Simulation summary

crystal & space group & case & functional & remark & result & measured \\
\hline
Al$_2$NP & P3m1 & - & PBEsol & - & lattice parameter a 3.462 angstrom; unit-cell edge length c 5.783 angstrom; theoretical density 2.737 g/cm3; mean distance to the closest neighbouring atom 2.029 angstrom; average distance between P and its 4 nearest neighbours 2.281 angstrom & - \\
PdS2 & Pbca & Au substituting for Pd, 1 in 8 & LDA & doubtful: it includes the strain energy of another functional's geometry & substitution energy 1.47 eV & - \\
CuAu-I InAlAs$_2$ & - & neutral point defect As$_\text{i}$, simulation box of 32 atoms & PBEsol & doubtful: the moment doesn't fit the electron count, so bands are partly filled on this k-mesh & total magnetization of the cell 0.796 μB; highest spin moment of any atom 0.205 μB & - \\
Mn$_2$CoNi & P4/mmm & - & BLYP & - & calculated band gap 0.00 eV & - \\
Sc2InAlO6 & R3 & neutral O vacancy (site 1 of 2), 40-atom cell, from the pure elements & SevenNet-l3i5 (machine-learned potential) & - & formation enthalpy 5.71 eV & - \\
Ga$_2$TeSe & P3m1 & nanosheet, number of layers: 1 & PBE+D3(BJ) & - & m$_h$* (harmonic average over directions) 0.191 m_e & - \\
SiTe$_2$ & P$\bar{3}$m1 & nanosheet, 2 monolayers & PBE+D3(BJ) & - & D(E) averaged from about 0.2 eV below to about 0.2 eV above E$_F$ 0.469 states/eV per atom & - \\
NbWS$_4$ & - & neutral point defect W$_\text{Nb}$ in a sheet, simulation box of 36 atoms & GFN1-xTB (tight binding) & - & D(E) averaged from about 0.4 eV below to about 0.4 eV above E$_F$ 0.509 states/eV per atom & - \\
BaCuGaP$_2$ & I$\bar{4}$m2 & neutral point defect V$_\text{Ga}$, 25-atom simulation cell, with respect to the elemental phases & PET-MAD-S 1.6 (machine-learned potential) & - & formation enthalpy 1.77 eV & - \\
marcasite FeTe$_2$ & - & - & r2SCAN & - & D(E) averaged from about 0.4 eV below to about 0.4 eV above E$_F$ 0.106 states/eV per atom & - \\
YAlO$_3$ & R$\bar{3}$c & - & PBEsol & - & calculated band gap 4.99 eV & - \\
α-Al & - & (001) face, t$_{film}$ = 6.1 Å & RPBE & - & WF 4.27 eV & work function = 4.41 eV (fcc, (001) face) \\
cubic PbTiO$_3$ & Pm$\bar{3}$m & - & RPBE & - & volume 12.8 Å³/atom & PbTiO3 (P4mm): volume = 12.62 Å³/atom (298 K, diffraction) \\
CuMnO$_2$ & C2/m & - & PBEsol & not the ground state & D(E) averaged from about 0.4 eV below to about 0.4 eV above E$_F$ 0.198 states/eV per atom; near-E$_F$ spin polarization 34.36 %; highest spin moment of any atom 3.175 μB & ordered moment = 3.03 μB (for Mn, roughly, at 4 K, by neutron diffraction, on a powder) \\
TiW2 & Fmmm & (100) surface, 7.8 Å film & PBE & - & WF 3.91 eV & - \\
GeSiO$_4$ & I$\bar{4}$ & neutral point defect Cu$_\text{i}$, 30-atom supercell at -2% (001) epitaxial strain & PBEsol & - & maximum host-atom displacement Δr$_{max}$ 0.154 angstrom & - \\
hexagonal close-packed Zn & - & (10$\bar{1}$0) face, t$_{film}$ = 13.6 Å & MACE-MPA-0 (machine-learned potential) & - & E$_{surf}$ 0.63 J m-2 & Zn (P63/mmc): mean surface energy = 0.83 J/m² (solid at melting point) \\
BiSbSe$_2$Te & R3m & - & r2SCAN+D3(BJ) & - & lattice parameter a 4.171 angstrom; unit-cell edge length c 29.70 angstrom; theoretical density 6.859 g/cm3; mean distance to the closest neighbouring atom 2.938 angstrom; mean interlayer spacing ⟨d⟩ 9.901 angstrom & a = 4.16, c = 29.41 Å (powder XRD of crushed crystals) \\
Zr$_{10}$Al$_3$Sb$_3$ & P$\bar{6}$2m & point defect Zn$_\text{Al}$, 1-in-6 replacement & PBE & - & D(E) averaged from about 0.4 eV below to about 0.4 eV above E$_F$ 0.688 states/eV per atom & - \\
TaNb$_3$C$_4$ & C2/m & point defect H$_\text{C}$ (next to 4 Nb and 2 Ta), 25% H-doped & PBEsol & - & D(E) averaged from about 0.4 eV below to about 0.4 eV above E$_F$ 0.310 states/eV per atom & - \\
CdZnSn$_2$O$_6$ & R3 & point defect Bi$_\text{Sn}$ (site 1 of 2), 1-in-8 replacement & PBEsol & - & total magnetization of the cell 0.925 μB; highest spin moment of any atom 0.144 μB & - \\
TaMoS$_4$ & P$\bar{6}$m2 & - & PBEsol & doubtful & D(E) averaged from about 0.4 eV below to about 0.4 eV above E$_F$ 0.327 states/eV per atom & - \\
Ag & - & (0001) film, about 7 Å thick, with Au for the outermost Ag & PBE & - & mean distance to the closest neighbouring atom 2.913 angstrom; separation of the outermost nuclei along the surface normal 4.842 angstrom; separation between a replacement atom and the closest atom in the rest of the thin film 2.948 angstrom & - \\
hexagonal Sn₂KAsBr₂(11-20) & P-6m2 & 4.2 Å film & HSE06 & - & calculated smallest direct gap 1.915 eV & - \\
AuMn & Pm-3m & neutral Mn-on-Au antisite, 32-atom cell, Au-rich & PBEsol & - & formation enthalpy 1.26 eV & - \\
HfZrO$_4$ & Pmmm & - & PBEsol & - & largest normal-mode wavenumber at the simulation cell's Brillouin-zone center 783.4 1/cm & - \\
Al2GaP2As & Imm2 & (010) surface, 17.6 Å film & PBEsol+D3(BJ) & - & electron affinity χ 4.46 eV & - \\
TaNb$_2$CN$_2$ & Immm & - & PET-MAD-S 1.6 (machine-learned potential) & - & formation energy per atom -1.01 eV/atom & - \\
Fe$_2$GeSi & P2$_1$ & (100) face, t$_{film}$ = 4.6 Å & r2SCAN & - & magnetic moment 1.14 Bohr magnetons per atom & - \\
SnGeSi$_4$ & Imm2 & - & r2SCAN & - & lattice parameter a 3.985 angstrom; b lattice parameter 11.99 angstrom; unit-cell edge length c 5.670 angstrom; theoretical density 3.723 g/cm3; mean distance to the closest neighbouring atom 2.401 angstrom; minimum pair distance r$_{min}$ (H atoms omitted) 2.355 angstrom & - \\
EuGe2-type CaSi2 & P-3m1 & (11-20) surface, 5.8 Å film & PBEsol & - & E$_{surf}$ 0.91 J m-2 & - \\
TiVGe$_4$ & F222 & - & PBEsol & - & formation energy per atom -0.38 eV/atom & - \\